DFT results

- orthorhombic strontium barium titanium oxide SrBa3Ti4O12 in Amm2, no. 38: DFT (PBEsol) volume 12.5 Å³/atom
- trigonal Sn4Si3Ge in P3m1, no. 156: GFN1-xTB (tight binding) volume 27.6 Å³/atom
- tetragonal LaCuAuSn2 intermetallic in I-4m2, no. 119: HSE06 hybrid DFT volume 23.2 Å³/atom
- orthorhombic C3H20N4S10 in Fmm2, no. 42, under an applied pressure of 1 GPa: r²SCAN+rVV10 volume 12.6 Å³/atom
- ScTaRu in Pmmm: r²SCAN-L volume 17.4 Å³/atom
- rhombohedral Mg4Pd3Cu intermetallic in R-3m, no. 166: DFT (PBEsol) volume 15.5 Å³/atom
- TiCu5 in F-43m, +0.5% uniaxial strain along [110]: DFT (PBEsol) volume 12.4 Å³/atom
- triclinic C2H7N3O2 in P-1, no. 2, +1.2% isotropic strain within the (010) plane: rVV10 volume 7.9 Å³/atom [lab value: unstrained C2H7N3O2 (P-1): volume = 7.98 Å³/atom (293 K, diffraction)]
- cubic Ir3Cd7 intermetallic in Im-3m, no. 229: r2SCAN meta-GGA volume 21.0 Å³/atom
- trigonal HfPt2Se3Te3 in P3m1, no. 156: r²SCAN+rVV10 volume 24.6 Å³/atom
- trigonal Hg3Zn3Se4Te2 in P3m1, no. 156, +3% isotropic strain within the (0001) plane: DFT (PBEsol) volume 28.3 Å³/atom
- tetragonal strontium tin titanium oxide Sr2SnTiO6 in P4/mmm, no. 123: rigid-ion Morse (force field) volume 12.8 Å³/atom
- triclinic C2H6N10O2 in P-1, no. 2, -1% isotropic strain within the (001) plane: HSE06+D3 volume 8.9 Å³/atom [lab value: unstrained C2H6N10O2 (P-1): volume = 8.73 Å³/atom (153 K, diffraction)]
- S in Pnnm: r²SCAN+D3(BJ) volume 25.5 Å³/atom [lab value: volume = 26.05 Å³/atom (diffraction)]
- trigonal NiTi intermetallic in P31m, no. 157: DFT (PBEsol) volume 13.0 Å³/atom [lab value: NiTi (P21/m): volume = 13.69 Å³/atom (diffraction)]
- hexagonal Hf6SnBi2 intermetallic in P-62m, no. 189: HSE06 hybrid DFT volume 22.8 Å³/atom
- tetragonal nickel niobium germanide NiNbGe2 in P4/nmm, no. 129, moments aligned ferromagnetically: DFT-LDA (remark: doubtful) volume 14.4 Å³/atom
- monoclinic Cs2Hg2Br2I3Cl in Pm, no. 6, uniaxial strain ε = +1.6% along [001]: r2SCAN meta-GGA volume 46.0 Å³/atom
- monoclinic rubidium chromium sulfide RbCr5S8 in C2/m, no. 12, +1% isotropic strain within the (001) plane: DFT (PBEsol) volume 18.4 Å³/atom [lab value: unstrained RbCr5S8 (C2/m): volume = 18.40 Å³/atom (diffraction)]
- rhombohedral Ta6Pd7 intermetallic in R-3m, no. 166: PET-OMat-S (machine-learned potential) volume 16.6 Å³/atom
- orthorhombic indium aluminum phosphide In3AlP4 in Cmmm, no. 65: DFT (PBEsol) volume 19.3 Å³/atom
- triclinic BaAg2SnSe3Te in P1, no. 1, -2% isotropic strain within the (001) plane: r2SCAN meta-GGA volume 29.4 Å³/atom
- cubic cuprous oxide (Cu2O) in Fd-3m, no. 227: r²SCAN+rVV10 volume 24.2 Å³/atom [lab value: Cu2O (Pn-3m): volume = 12.97 Å³/atom (diffraction)]
- tetragonal Hf5Hg4Al intermetallic in P4/mmm, no. 123: r²SCAN+SOC volume 20.0 Å³/atom
- Mn2CoPt2Ni3 in Amm2: r2SCAN meta-GGA volume 12.8 Å³/atom
- tetragonal magnesium manganese silicide MgMnSi in P4/nmm, no. 129, uniaxial strain ε = +1.2% along [001]: r2SCAN meta-GGA (remark: doubtful) volume 15.9 Å³/atom
- cubic Zr4B3C in Pm-3m, no. 221: DFT (PBEsol) volume 13.9 Å³/atom
- InB2 in P6/mmm: MACE-MPA-0 (machine-learned potential) (remark: doubtful: it relaxed to a cell whose proportions differ from the given one's by over 8%) volume 12.1 Å³/atom
- orthorhombic triuranium octoxide (U3O8) in Cmmm, no. 65, +1.5% isotropic strain within the (010) plane: HSE06 hybrid DFT volume 15.4 Å³/atom [lab value: unstrained U3O8 (C222): volume = 15.08 Å³/atom (diffraction)]
- ZrAl3-type MnPd3: r2SCAN meta-GGA (remark: not the ground state) volume 14.9 Å³/atom [lab value: volume = 14.83 Å³/atom (diffraction)]
- rhombohedral magnesium zinc sulfide Mg4ZnS5 in R-3m, no. 166: DFT (PBEsol) volume 17.0 Å³/atom
- monoclinic ScBi2SeS3Cl in Cm, no. 8, +1.5% isotropic strain within the (001) plane: HSE06 hybrid DFT volume 25.9 Å³/atom